Calculated properties

Calculations on GdGa2AlO6 (space group Cm) with MACE-MPA-0 (machine-learned potential) yield a V/N of 12.0 Å³ per atom.
Calculations on HfV$_3$O$_8$ (space group C2/m, No. 12) with PET-OMat-S (machine-learned potential) yield a V/N of 10.9 Å³ per atom.
With PBE+D3(BJ), we obtain for WMoS3Se (space group P3m1) a V/N of 17.9 Å³ per atom.
With PBEsol, we obtain for Li$_5$In$_4$ (space group P$\bar{3}$m1, No. 164) (+0.8% uniaxial strain along [11-20]) a V/N of 18.8 Å³ per atom.
With GFN1-xTB (tight binding), we obtain for diamond-cubic germanium a V/N of 24.4 Å³ per atom. In the lab, it shows a volume of 22.63 Å³/atom (diffraction).
With PET-OMat-S (machine-learned potential), we obtain for PdNiGeSi (space group Pmn2$_1$, No. 31) a V/N of 14.4 Å³ per atom.
Calculations on Ga4C (space group P-43m) with LDA yield a V/N of 15.3 Å³ per atom.
Calculations on PtSnWS$_6$ (space group P3m1, No. 156) with rev-vdW-DF2 yield a V/N of 19.9 Å³ per atom.
Calculations on FeCoPd (space group P3m1) (-1% uniaxial strain along [0001]) with PBEsol yield a V/N of 12.3 Å³ per atom.
Calculations on willemite-II silicon nitride with PBEsol yield a V/N of 9.6 Å³ per atom. Experimentally, Si3N4 (P63/m) has a volume of 10.40 Å³/atom (295 K, diffraction).
Calculations on WSTe (space group R3m, No. 160) with PBE+D3(BJ) yield a V/N of 20.6 Å³ per atom.
Calculations on LaPdSn (space group P-62m) with PBEsol yield a V/N of 23.2 Å³ per atom.
With PBE, we obtain for KOs2S6 (space group Fd-3m) (at 2 GPa) a V/N of 23.1 Å³ per atom.
Calculations on cubic double perovskite Sr2MnMoO6 (space group Fm-3m) with PET-OMat-S (machine-learned potential) yield a V/N of 13.3 Å³ per atom. As measured, Sr2MnMoO6 (P21/c) has a volume of 12.81 Å³/atom (diffraction).
With rigid-ion Morse (force field), we obtain for rock-salt ZnO (space group Fm-3m) a V/N of 9.1 Å³ per atom. In the lab, ZnO (P63mc) shows a volume of 11.90 Å³/atom (298 K, diffraction).
Calculations on nickel monoaluminide (NiAl) (space group C2/m, No. 12) (+2% biaxial strain in the (010) plane) with PET-MAD-S 1.6 (machine-learned potential) yield a V/N of 12.5 Å³ per atom. Experiment gives unstrained NiAl (Pm-3m) a volume of 11.96 Å³/atom (diffraction).
With PBEsol, we obtain for In$_2$GaAl$_3$P$_6$ (space group P$\bar{4}$m2, No. 115) (-2% biaxial strain in the (110) plane) a V/N of 21.5 Å³ per atom.
With PBE, we obtain for HfTi$_2$Si$_2$ (space group I4/mmm, No. 139) a V/N of 16.6 Å³ per atom.
Calculations on BaHgSe$_2$ (space group R$\bar{3}$m, No. 166) with PBE yield a V/N of 45.6 Å³ per atom. As measured, BaHgSe2 (Pmc21) has a volume of 30.76 Å³/atom (153 K, diffraction).
Calculations on In$_6$Ga$_6$TeS$_2$Se$_9$ (space group P31m, No. 157) with PBE+D3(BJ) yield a V/N of 27.0 Å³ per atom.
Calculations on CdZnTe$_2$ (space group P3m1, No. 156) with Stillinger-Weber (force field) yield a V/N of 31.0 Å³ per atom.
With PBE+D3, we obtain for H$_4$NF-I a V/N of 10.0 Å³ per atom. Experiment gives it a volume of 10.17 Å³/atom (diffraction).
With PBE+D3(BJ), we obtain for Mo3ReS8 (space group P-6m2) a V/N of 17.1 Å³ per atom.
Calculations on CaNdV$_2$O$_5$ (space group P4/mmm, No. 123) with PBEsol yield a V/N of 11.5 Å³ per atom.